Simulation summary

| Formula | Symmetry | System | Functional | Result | expt. |
|---|---|---|---|---|---|
| YTaN2 | Pnma, orthorhombic | - | r²SCAN | net magnetic moment μ 0.0 μ_B/atom | - |
| wurtzite ZnSe | - | - | r²SCAN | max. principal κ_L (300 K, BTE, r2SCAN) 17.54 W/(m·K) | - |
| CaRuO3 | Pnma, orthorhombic | - | r²SCAN | net magnetic moment μ 0.4 μ_B/atom | - |
| Cd2ZnS3 | Imm2, orthorhombic | - | r²SCAN | cell volume per atom 23 Å^3/atom | - |
| Sc2N | Fd-3m, cubic | - | Meep, on r2SCAN | wire-grid extinction ratio (ER) at λ = 365 nm 11.9 dB; wire-grid transmittance T at λ = 365 nm 66 % | - |
| CaSnO3 | Pnma, orthorhombic | - | r2SCAN+rVV10 | cell volume per atom 12 Å^3/atom | volume = 12.42 Å³/atom (diffraction) |
| AgPS3 | C2/m | - | r²SCAN | formation energy -0.2 eV/atom | - |
| Cs2Zn3F8 | C2/m, monoclinic | - | r²SCAN | incompressibility 45 GPa | - |
| BiZnO3 | R3, rhombohedral | - | r2SCAN+rVV10 | cell volume per atom 13 Å^3/atom | - |
| PtIn6Ge2O9 | Fm-3m, cubic | - | TASK | calculated E_g^dir − E_g (TASK) 0.08 eV | - |
| Ba7Tl3O2 | Cmmm, orthorhombic | - | r2SCAN+rVV10 | mass per unit volume 6.84 g/cm^3; E_hull (compound itself excluded from the hull) 8 meV atom⁻¹; energy of cohesion 3.63 eV/atom; total DOS at the Fermi energy 0.51 per eV per atom | - |
| CaO | - | - | G0W0 with the Bethe-Salpeter equation (from r2SCAN) | lowest direct excitonic transition energy from G₀W₀ and the Bethe–Salpeter equation 6.36 eV; calculated excitonic binding energy entering the optical bandgap 0.54 eV | - |
| Sb2As3Se9 | P21/c, monoclinic | - | r2SCAN+rVV10 | net magnetic moment μ 0.0 μ_B/atom | - |
| LaSc3Te6 | P21/m, monoclinic | (30-1) face | r2SCAN+rVV10 | IP 5.4 eV | - |
| ordered Cd0.5Zn0.5Sb | P212121, orthorhombic | - | r2SCAN+rVV10 | mass per unit volume 6.63 g/cm^3; E_hull (compound itself excluded from the hull) 21 meV atom⁻¹; energy of cohesion 2.20 eV/atom | - |
| FeCo3Al2 | P4/mmm, tetragonal | - | r2SCAN+rVV10 | formation energy -0.4 eV/atom | - |